HSE06+D3(BJ) predicts that Hf2SSeTe2 (P3m1) has an atomic volume of 25.2 Å³ per atom.

PET-OMat-S+D3(BJ) (machine-learned potential) predicts that ordered Cs0.5Rb0.5PbI3 (Pmn21) has an atomic volume of 43.4 Å³ per atom.

r²SCAN gives BaIr2Ni (R-3m) an atomic volume of 23.0 Å³ per atom.

rev-vdW-DF2 predicts that ZrNbSn2Sb2 (P4mm) has an atomic volume of 22.9 Å³ per atom.

In the lab, unstrained ZnTe (P63mc) shows a volume of 27.59 Å³/atom (diffraction). optB88-vdW gives hexagonal ZnTe (P63mc) (under biaxial strain of +0.75% in the (10-10) plane) an atomic volume of 30.3 Å³ per atom.

Experiment gives unstrained Li2O (Fm-3m) a volume of 8.23 Å³/atom (diffraction). PET-OMat-S (machine-learned potential) predicts that Li2O (Pnma) (uniaxially strained by -1% along [010]) has an atomic volume of 7.8 Å³ per atom.

rigid-ion Morse (force field) gives TiGeO4 (P-421m) an atomic volume of 9.9 Å³ per atom.

r²SCAN predicts that Ti3MoRu2 (P4/mmm) has an atomic volume of 14.8 Å³ per atom.

PBEsol gives LaAu2Zn3 (P6/mmm) an atomic volume of 18.7 Å³ per atom.

r²SCAN predicts that CaAs2O6 (P-31m) has an atomic volume of 11.5 Å³ per atom.

SCAN+rVV10 predicts that Sr3Ga2S6 (I4/mmm) has an atomic volume of 23.6 Å³ per atom.

PBEsol gives MgIn2SnO6 (R3) (uniaxially strained by +0.5% along [1-100]) an atomic volume of 12.0 Å³ per atom.